First-principles data

- ordered Hf0.5Zr0.5O2 (space group P-4m2, No. 115), [001]–[110] shear strain: +3%: MACE-MPA-0+D3(BJ) (machine-learned potential) strain-induced change in total energy 0.227 meV per atom, shear stress 0.242 GPa
- NaCl-type strontium sulphide, uniaxially strained by +3% along [001]: r²SCAN directional harmonic mean hole mass ⟨1/mh*⟩⁻¹ 0.573 mₑ, strain-induced change in total energy 7.747 meV per atom, uniaxial normal stress (compression negative) 2.830 GPa
- Pb2Bi (space group P6/mmm, No. 191): r²SCAN atomic volume 31.3 Å3/atom
- rutile (titania): r²SCAN atomic volume 10.5 Å3/atom [experiment: volume 10.41 Å³/atom (diffraction)]
- Re3Ir (space group I4/mmm, No. 139), ε_biax = +2% in the (001) plane, all other strains zero: r²SCAN mean density of states in a window of roughly ±0.2 eV centred on EF 0.758 states/eV per atom, mean Fermi speed 5.583 10⁵ m/s, strain-induced change in total energy 31.40 meV per atom, mean in-plane stress σ∥ (positive = tensile) 16.31 GPa
- Sr2ZrSnO6 (space group P4mm, No. 99): PBEsol mass density 5.797 g/cc, nearest-neighbor distance averaged over all atoms 2.203 angstrom, lattice parameter a 4.111 angstrom, unit cell dimension c 8.155 angstrom, mean distance between the tin site and the 6 closest atoms 2.043 angstrom
- wurtzite indium(III) antimonide: LDA incompressibility 46 GPa [experiment: InSb (F-43m): bulk modulus 46.5 GPa (300 K, from single-crystal elastic constants)]
- cubic lead(II) fluoride: r²SCAN (remark: without LO-TO splitting) maximum zone-center phonon frequency (no LO-TO splitting) 250 1/cm [experiment: highest zone-centre phonon 257 cm⁻¹ (300 K, Raman scattering)]